{"formula": "Rh3 Ru5", "sg": "Amm2, orthorhombic", "xc": "PBEsol", "softest optical mode frequency at q = 0 (negative if unstable) [cm⁻¹]": 129.7, "λ": 0.420, "electronic mean free path at T = 300 K [nm]": 6.396}
{"formula": "ordered Pd2In0.5Ga0.5Al2", "sg": "C2/m, monoclinic", "xc": "optPBE-vdW", "density of states N(E) averaged over approximately EF ± 0.4 eV [states/eV per atom]": 0.276, "mixing energy relative to Pd2GaAl2 and Pd2InAl2 in the P-3m1 structure [meV per atom]": 3.219}
{"formula": "Hf1 N2 O1 Zr1", "sg": "I4mm, tetragonal", "xc": "HSE06", "calculated energy band gap [eV]": 2.62}
{"formula": "Al1 In1 O6 Ti1 Zn1", "sg": "R3, rhombohedral", "xc": "MACE-MPA-0 (machine-learned potential)", "mean atomic volume [Å^3/atom]": 10.9}
{"formula": "tungsten diboride", "sg": "Pmmn, orthorhombic", "xc": "r2SCAN", "mean atomic volume [Å^3/atom]": 9.5, "lab value": "WB2 (P6/mmm): volume = 8.03 Å³/atom (diffraction)"}
{"formula": "Cd4 Mg2 Se1 Te5", "sg": "P3m1, trigonal", "xc": "PBEsol", "electron effective mass m* [mₑ]": 0.09}
{"formula": "Ca1 Mg2 Sb2", "sg": "P-3m1, trigonal", "xc": "HSE06", "calculated energy band gap [eV]": 1.36}
{"formula": "YSc2InN4", "sg": "P4mm", "xc": "PBEsol", "softest optical mode frequency at q = 0 (negative if unstable) [cm⁻¹]": 107.7}
{"formula": "Li5PS", "sg": "P4/mmm", "case": "+1.6% uniaxial strain along [001], other dimensions held", "xc": "vdW-DF-cx", "calculated energy band gap [eV]": 1.40}
{"formula": "Ir1 V3", "sg": "Fm-3m, cubic", "xc": "PET-MAD-S 1.6 (machine-learned potential)", "mean atomic volume [Å^3/atom]": 13.4, "lab value": "Ir1 V3 (Pm-3n): volume = 13.70 Å³/atom (diffraction)"}
{"formula": "NbRh2Hg", "sg": "I4/mmm", "case": "+2% biaxial strain in the (001) plane", "xc": "PBEsol", "density of states N(E) averaged over approximately EF ± 0.2 eV [states/eV per atom]": 0.423, "average vF [10⁵ m/s]": 5.251, "energy relative to the unstrained structure [meV per atom]": 8.525, "average of the two in-plane principal stresses (tension taken as positive) [GPa]": 4.155}
{"formula": "Cd1 Mn3 N1", "sg": "Pm-3m, cubic", "xc": "PET-OMat-S (machine-learned potential)", "remark": "not the ground state", "modulus of rigidity (Hill average) [GPa]": 30.77, "aggregate Young's modulus Y (VRH) [GPa]": 84.44, "C11 [GPa]": 135.3, "C12 [GPa]": 97.55, "C44 [GPa]": 42.65, "VRH Poisson's ratio": 0.372}
{"formula": "ordered Ba0.5Sr0.5PdP", "sg": "P-3m1, trigonal", "xc": "PET-OMat-S (machine-learned potential)", "mean atomic volume [Å^3/atom]": 23.6}
{"formula": "SrS2", "sg": "I4/mcm", "case": "at 3 GPa", "xc": "PBEsol+D3(BJ)", "mean atomic volume [Å^3/atom]": 21.4}
{"formula": "Ti3Au2In", "sg": "P4/mmm", "xc": "PBEsol+DMFT", "largest persistent d-electron local moment in the paramagnet [Bohr magnetons]": 0.467, "maximum instantaneous local moment of a d shell [Bohr magnetons]": 1.716, "ratio of the quasiparticle effective mass to the band mass": 1.467}
{"formula": "Ba2 La2 O5", "sg": "C2/m, monoclinic", "xc": "PBEsol", "⟨d⟩ from the La site to its 6 NNs [angstrom]": 2.433}
{"formula": "BaMoSe4", "sg": "I41/a", "xc": "PBEsol", "mean atomic volume [Å^3/atom]": 30.7}
{"formula": "cubic Laves phase LaNi2", "xc": "PBEsol", "mean atomic volume [Å^3/atom]": 15.8, "lab value": "volume = 16.56 Å³/atom (diffraction)"}
{"formula": "calcium metagermanate perovskite", "sg": "Pnma, orthorhombic", "case": "-0.5% [001] uniaxial strain", "xc": "PBEsol", "energy relative to the unstrained structure [meV per atom]": 0.200, "stress along the uniaxial loading direction (positive for tension) [GPa]": -1.228}
{"formula": "barium zincate", "sg": "Cmcm, orthorhombic", "case": "at 8 GPa", "xc": "r2SCAN", "remark": "doubtful: differences from other cells or methods may come from unequal k-meshes, smearings or other settings; without LO-TO splitting", "highest-frequency Γ mode without LO–TO splitting [cm⁻¹]": 709}
{"formula": "Mo1 W5", "sg": "P4/mmm, tetragonal", "case": "in the unit cell of Nb5Mo", "xc": "BLYP", "calculated energy band gap [eV]": 0.00}
{"formula": "Li3CeBi2", "sg": "P-3m1", "case": "+0.75% biaxial strain in the (10-10) plane", "xc": "HISS", "mean atomic volume [Å^3/atom]": 24.4, "lab value": "unstrained Li3CeBi2 (P-3m1): volume = 23.63 Å³/atom (200 K, diffraction)"}
{"formula": "Cr3 V1", "sg": "Fm-3m, cubic", "xc": "PBEsol", "mean atomic volume [Å^3/atom]": 11.5}
{"formula": "LiHg2TlSe2O2", "sg": "C2", "xc": "PBEsol", "remark": "without LO-TO splitting", "highest-frequency Γ mode without LO–TO splitting [cm⁻¹]": 499}
{"formula": "KSrP", "sg": "F-43m", "xc": "WC", "remark": "doubtful", "directionally averaged hole effective mass (harmonic mean) [mₑ]": 1.345}
{"formula": "InGaSb2", "sg": "Pmc21", "xc": "PBEsol", "softest optical mode frequency at q = 0 (negative if unstable) [cm⁻¹]": 29.49, "average lattice thermal conductivity at 300 K [W/m·K]": 9.659, "isotopically pure lattice thermal conductivity κ_pure at 300 K, averaged over x, y and z [W/m·K]": 9.718, "lab value": "Ga0.5In0.5Sb (alloy, F-43m): thermal conductivity = 0.053 W/(cm K) (polycrystal, 300 K)"}
{"formula": "chalcopyrite silver indium selenide", "case": "+1% isotropic strain within the (110) plane", "xc": "HSE06", "softest optical mode frequency at q = 0 (negative if unstable) [cm⁻¹]": 31.90}
{"formula": "Hf1 Nb2", "sg": "Cmmm, orthorhombic", "xc": "PET-MAD-S 1.6 (machine-learned potential)", "softest optical mode frequency at q = 0 (negative if unstable) [cm⁻¹]": 53.78}
{"formula": "ZrPtSe2Te2", "sg": "Pm", "xc": "HSE06+D3(BJ)", "mean atomic volume [Å^3/atom]": 23.4}
{"formula": "Al1 Ga1 In1 P3", "sg": "Cmc2_1, orthorhombic", "xc": "PBE0", "calculated smallest valence-to-conduction band gap at the same k-point [eV]": 2.769}
{"formula": "MoCuAl4", "sg": "I4/mmm", "xc": "r2SCAN", "basal-plane ρe-ph at 300 K [μΩ cm]": 10.99, "c-axis resistivity due to electron-phonon scattering at 300 K [μΩ cm]": 10.24, "λ": 0.174, "electronic mean free path at T = 300 K [nm]": 24.19}
{"formula": "Ag1 Pt1", "sg": "P6_3/mmc, hexagonal", "xc": "r2SCAN", "electrical resistivity at 300 K [μΩ cm]": 4.3}